| Compound | Symmetry | Theory | Remark | Result | experimental value |
|---|---|---|---|---|---|
| C15 NbCo₂ | Fd3̄m, #227 | rev-vdW-DF2 | - | unit-cell parameter a 6.689 angstrom | a = 6.75 Å (MgCu2 type (C15)) |
| orthorhombic Rb₃Ti₃O(PO₄)₃(P₂O₇) | Pca2₁, #29 | r²SCAN0 | - | unit-cell parameter a 18.255 angstrom; cell length b 6.276 angstrom; length of lattice vector c 14.751 angstrom | a = 18.297, b = 6.304, c = 14.794 Å (orthorhombic, single crystal, 296.15 K, single-crystal XRD, on the paper's own axes) |
| demicheleite-(Br) (BiSBr) | - | vdW-DF-cx | - | unit-cell parameter a 8.122 angstrom; cell length b 4.037 angstrom; length of lattice vector c 9.756 angstrom | a = 8.02, b = 4.01, c = 9.7 Å (diffraction, on the paper's own axes) |
| LiCuVO4 | Imma | RPBE | it relaxed far from the starting structure | unit-cell parameter a 5.549 angstrom; cell length b 5.594 angstrom; length of lattice vector c 11.982 angstrom | a = 5.648, b = 5.786, c = 8.694 Å (single crystal, 1.6 K, single-crystal neutron diffraction, on the paper's own axes) |
| PbCu2O2 | C2/c | PBE0 | - | unit-cell parameter a 8.256 angstrom; cell length b 8.469 angstrom; length of lattice vector c 5.981 angstrom; lattice angle β 132.12 degrees | a = 8.223, b = 8.289, c = 6.015 Å (diffraction, on the paper's own axes) |
| EuGe2-type SrGe₂ | - | HSE06 hybrid DFT | - | unit-cell parameter a 4.136 angstrom; length of lattice vector c 5.161 angstrom | a = 4.104, c = 5.165 Å (experimental value quoted from Evers et al.) |
| orthorhombic CsGeB₃O₇ | Pna2₁, #33 | vdW-DF2 | - | unit-cell parameter a 9.751 angstrom; cell length b 10.011 angstrom; length of lattice vector c 7.144 angstrom | a = 9.542, b = 9.823, c = 7.009 Å (293 K, diffraction, on the paper's own axes) |
| orthorhombic PtSi | - | BLYP | - | unit-cell parameter a 5.874 angstrom; cell length b 3.696 angstrom; length of lattice vector c 6.073 angstrom | a = 5.61, b = 3.6, c = 5.95 Å (powder, X-ray diffraction, on the paper's own axes) |
| cubic Li₂Pt₃B | P4₃32, #212 | GGA-PBE | - | unit-cell parameter a 6.831 angstrom | a = 6.755 Å (filled β-Mn type) |
| orthorhombic Cs₂AgVS₄ | Fddd, #70 | revPBE+D3 | - | unit-cell parameter a 5.784 angstrom; cell length b 14.064 angstrom; length of lattice vector c 24.065 angstrom | a = 5.846, b = 13.943, c = 24.241 Å (on the paper's own axes) |
| Ba4Ga4SnSe12 | P-421c | SCAN | - | unit-cell parameter a 13.758 angstrom; length of lattice vector c 6.515 angstrom | a = 13.607, c = 6.51 Å (tetragonal) |
| Re2O7 | P212121 | BEEF-vdW | - | unit-cell parameter a 5.654 angstrom; cell length b 13.119 angstrom; length of lattice vector c 15.862 angstrom | a = 5.448, b = 12.508, c = 15.196 Å (diffraction, on the paper's own axes) |